First-principles data

MACE-MPA-0 (machine-learned potential) predicts that Ba₂SrFe₂SnO₉ in P3̄m1, #164 has a polycrystalline shear modulus in the Voigt-Reuss-Hill approximation of 67.21 GPa, a Hill Young's modulus E_H of 170.3 GPa, an elastic stiffness constant C11 of 216.3 GPa, an elastic stiffness constant C12 of 78.66 GPa, an elastic stiffness constant C13 of 71.35 GPa and an elastic stiffness constant C33 of 219.5 GPa.

HSE06+D3(BJ) gives AgBiSBr₂ in Cmcm, #63 a calculated max. energy gap near E_F of 1.342 eV and a calculated gap between the highest occupied and lowest unoccupied levels of 1.342 eV.

r2SCAN+rVV10 gives a neutral Ni vacancy (11-fold site) in Ni6HfGe4 in P-6m2 (33-atom cell, from the pure elements) an energy of formation of 1.15 eV.

DFT-PBEsol gives a (100) slab of manganese iron hafnium silicide (MnFeHfSi₂) in I4̄m2, #119 (3.7 Å film) a density of states within about 0.2 eV of the Fermi energy of 0.601 states/eV per atom, a spin polarisation of the electronic states near the Fermi level of -16.92 % and a largest atomic spin magnetic moment of 2.113 μ_B.

optPBE-vdW predicts that Hf₂Nb₂Zn intermetallic in I4/mmm, #139 has a density of states within about 0.2 eV of the Fermi energy of 1.028 states/eV per atom.

When SiP (Cmc21) is measured, the volume is 20.64 Å³/atom (293 K, diffraction). DFT-PBEsol predicts that silicon phosphide in Pnnm, #58 has a V/N of 20.0 A^3/atom.

DFT-HSE06 gives InGeTe₃(010) in P2₁/m, #11 (4.2 Å film) a density of states within about 0.2 eV of the Fermi energy of 0.186 states/eV per atom.

DFT-PBEsol gives aluminum incorporated on the gallium sublattice (8-fold site) in La₂YPt₄Ga₃ intermetallic in C222, #21 (1 in 9) a cell parameter a of 6.013 Å, a unit cell dimension b of 6.083 Å, a c-axis lattice parameter of 11.16 Å, an average distance from the dopant site to its 8 nearest neighbors of 2.870 Å and a relative change in mean atomic volume of 0.355 %.

BLYP predicts that a (100) film of Fe7Ni3 (about 13 Å thick ({110} on the underlying cubic axes), with Co for the outermost Fe) has a density of states within about 0.2 eV of the Fermi energy of 1.028 states/eV per atom, a spin polarisation of the electronic states near the Fermi level of -48.56 % and a largest atomic spin magnetic moment of 2.562 μ_B.

r2SCAN+SOC gives zirconium incorporated on the yttrium sublattice in YCu₄ intermetallic in Fmmm, #69 (1 in 6) a density of states within about 0.4 eV of the Fermi energy of 0.446 states/eV per atom.

DFT-r2SCAN predicts that a (100) slab of silver arsenide (Ag₈As) in I4/mmm, #139 (13.0 Å film) has a specific surface energy of 1.01 J/m2.

DFT-PBEsol gives tin incorporated on the arsenic sublattice in vanadium palladium arsenide (VPd₅As) in P4/mmm, #123 (1 in 4) a density of states within about 0.4 eV of the Fermi energy of 0.747 states/eV per atom, a spin polarisation of the electronic states near the Fermi level of 63.69 %, a total spin moment per cell of 6.721 μ_B and a largest atomic spin magnetic moment of 1.542 μ_B.

DFT-r2SCAN gives a (100) slab of Mg₂LaZn₄ intermetallic in I4/mmm, #139 (3.5 Å film) a specific surface energy of 1.12 J/m2.

DFT-r2SCAN gives yttrium indium tin bromide (YInSnBr₆) in P312, #149 a calculated lowest direct band-gap energy E_dir of 3.244 eV.

r2SCAN+D3(BJ) gives neutral interstitial lithium in Hf₂SeTe₃ in P3̄m1, #164 (36-atom cell) a largest displacement of a host atom of 0.069 Å.

PET-MAD-S 1.6 (machine-learned potential) gives indium aluminum sulfide (InAlS₂) in Ima2, #46 (remark: without LO-TO splitting) a highest Γ-point phonon frequency of 475 1/cm.

optPBE-vdW predicts that TaWGe in P31m has a density of states within about 0.4 eV of the Fermi energy of 0.422 states/eV per atom.

PET-OMAD-S (machine-learned potential) gives the neutral tungsten vacancy (site 2 of 3) in tantalum niobium tungsten carbide (Ta₂NbW₃C₆) in Cm, #8 (24-atom cell, from the pure elements) an energy of formation of 5.98 eV.

DFT-PBEsol gives titanium iron indium nitride (Ti₇FeIn₄N₄) in C2/m, #12 (close pair) (remark: doubtful) a defect pairing energy (negative when pairing is favourable) of 0.159 eV.

MS0 predicts that platinum incorporated on the palladium sublattice (4-fold site) in palladium silicide in P31m, #157 (1 in 18) (remark: doubtful: it includes the strain energy of another functional's geometry) has an energy of substitution of -0.05 eV.

DFT-HSE06 predicts that the (001) surface of BaCdS2 in Pnma (6.9 Å film) has a valence band maximum below the vacuum level of 6.61 eV.

DFT-PBEsol predicts that a (100)-cut slab of vanadium tantalum carbide (VTaC₂) (about 13 Å thick, with Nb for the outermost V) has a calculated electronic band gap of 0.00 eV.

DFT (LDA) predicts that NbSe2IBr in P-1 has a calculated max. energy gap near E_F of 0.856 eV and a calculated gap between the highest occupied and lowest unoccupied levels of 0.856 eV.

HSEsol predicts that hexagonal close-packed ruthenium(101̄1) (8.2 Å film) (remark: doubtful: it includes the strain energy of another functional's geometry) has a specific surface energy of 3.62 J/m2.